Simulation summary

We ran HSE06+D3 on double perovskite Ba2MgWO6 (space group Fm-3m) (remark: of the electrons alone, at long wavelengths) and found that its n is 2.02 and its linear birefringence is 0.000.
We ran r²SCAN0 on rock-salt RbCl (space group Fm-3m) (remark: of the electrons alone, at long wavelengths) and found that its n is 1.48 and its linear birefringence is 0.000. In the lab, it shows a refractive index of 1.494 (powder, at 589 nm, grain immersion in white light).
We ran HSE on orthorhombic CuGeO$_3$ (at the r2SCAN-D3 optimized geometry) (remark: on the structure from r²SCAN+D3, of the electrons alone, at long wavelengths) and found that its n is 1.86 and its linear birefringence is 0.151.
We ran revPBE on 6H-Ba$_3$ZnSb$_2$O$_9$ (remark: of the electrons alone, at long wavelengths) and found that its n is 2.08 and its linear birefringence is 0.0471.
We ran LDA on LiMgVO$_4$ (space group Cmcm, no. 63) (remark: of the electrons alone, at long wavelengths) and found that its n is 1.92 and its linear birefringence is 0.0235.
We ran HSE on chalcopyrite CdSiAs$_2$ (at the r2SCAN geometry) (remark: on the structure from r²SCAN, of the electrons alone, at long wavelengths) and found that its n is 3.26 and its linear birefringence is 0.0200.
When double perovskite Ba$_2$EuSbO$_6$ (structure relaxed with r2SCAN+rVV10) is calculated with HSE (remark: on the structure from r²SCAN+rVV10, of the electrons alone, at long wavelengths), the n is 1.97 and the linear birefringence is 0.000.
When spinel CdCr$_2$O$_4$ (space group Fd-3m, no. 227) is calculated with HSEsol (remark: of the electrons alone, at long wavelengths), the n is 2.12 and the linear birefringence is 0.000.
When CdGeP$_2$ chalcopyrite is calculated with r²SCAN+D3 (remark: of the electrons alone, at long wavelengths), the n is 3.27 and the linear birefringence is 0.0180. Experimentally, CdGeP2 (I-42d) has a refractive index of 3.15 (chalcopyrite, at 10600 nm) and a size of the birefringence of 0.0551 (at 850 nm, optically positive, prism).
When rocksalt LiBr is calculated with RPBE (remark: of the electrons alone, at long wavelengths), the n is 1.80 and the linear birefringence is 0.000. In the lab, LiBr (Fm-3m) shows a refractive index of 1.784 (at 589.3 nm).
We ran HSE06+D3 on 3C-SiC (space group F-43m) (remark: of the electrons alone, at long wavelengths) and found that its n is 2.51 and its linear birefringence is 0.000. Experimentally, SiC (F-43m) has a refractive index of 2.63 (β, at 589 nm). Experimentally, SiC (6-layer polytype, P63mc) has a size of the birefringence of 0.043 (at 589 nm, Thibault's sodium-light value).
When CdCr$_2$S$_4$ thiospinel (at the r2SCAN geometry) is calculated with HSE (remark: on the structure from r²SCAN, of the electrons alone, at long wavelengths), the n is 2.70 and the linear birefringence is 0.000. In experiments on it, the refractive index is 3.57 (polycrystal, at 633 nm, hot-pressed).